Calculated properties

compound & symmetry & method & result & observed \\
\hline
monoclinic Na8CaZnW2N8 & C2 & DFT-HSE06 & computed minimum direct band gap 2.82 eV; computed E_gap with SO coupling 2.78 eV; density ρ 4.27 g/cm³; signed distance to the hull of all other phases (positive above) 27 meV per atom & - \\
triclinic Ba12MoSn4P11 & P1 & DFT-HSE06 & computed minimum direct band gap 0.73 eV & - \\
Na3SeS2 & P-62m & DFT-HSE06 & computed minimum direct band gap 2.13 eV; computed E_gap with SO coupling 1.04 eV & - \\
trigonal BaCaSiO4 & P3 & DFT-HSE06 & computed minimum direct band gap 6.38 eV & - \\
cubic BaZrO3 & Pm-3m & DFT-HSE06 & computed minimum direct band gap 4.97 eV; computed E_gap with SO coupling 4.66 eV & smallest direct gap = 4.86 eV (cubic perovskite, UV-visible transmittance), band gap = 5.1 eV (powder, UV-vis diffuse reflectance) \\
rhombohedral La3BiTe3 & R3c & DFT-HSE06 & computed minimum direct band gap 0.84 eV; computed E_gap with SO coupling 0.56 eV & - \\
trigonal Li2Cr2O7 & P-3 & DFT-HSE06 & computed minimum direct band gap 3.41 eV & - \\
tetragonal Hf3SiO8 & I-42m & DFT-HSE06 & computed minimum direct band gap 6.56 eV; computed E_gap with SO coupling 6.30 eV; density ρ 9.07 g/cm³; signed distance to the hull of all other phases (positive above) 65 meV per atom & - \\
cubic Ba2ZnTeO6 & Fm-3m & DFT-HSE06 & computed minimum direct band gap 2.76 eV; computed E_gap with SO coupling 2.75 eV; density ρ 6.94 g/cm³; signed distance to the hull of all other phases (positive above) -25 meV per atom & Ba2ZnTeO6 (12-layer polytype, R-3m): band gap = 3.52 eV (powder, UV-visible absorption) \\
orthorhombic BaZn(PO4)F & Pna21 & DFT-HSE06 & computed minimum direct band gap 6.10 eV & - \\
trigonal Gd3O(CO3)3(OH) & P31c & DFT-HSE06 & computed minimum direct band gap 6.06 eV & - \\
cubic MgTe & Pa-3 & DFT-HSE06 & computed minimum direct band gap 2.31 eV; computed E_gap with SO coupling 2.07 eV & MgTe (F-43m): band gap = 3.5 eV (quoted in the Experimental column of Table 1); MgTe (phase not stated): band gap = 3.49 eV \\
orthorhombic BiInS3 & Pnma & DFT-HSE06 & computed minimum direct band gap 2.36 eV; computed E_gap with SO coupling 1.96 eV & BiInS3 (Pnma): band gap = 1.3 eV (film, 500 nm, optical absorption) \\
TaOBr3 & P42/mnm & r2SCAN+rVV10 & computed minimum direct band gap 2.56 eV & - \\
cubic Cs2BaSiO4 & P213 & DFT-HSE06 & computed minimum direct band gap 5.58 eV & - \\
LaYMgTeSe3 & Pnma & DFT-r2SCAN & computed minimum direct band gap 2.42 eV & - \\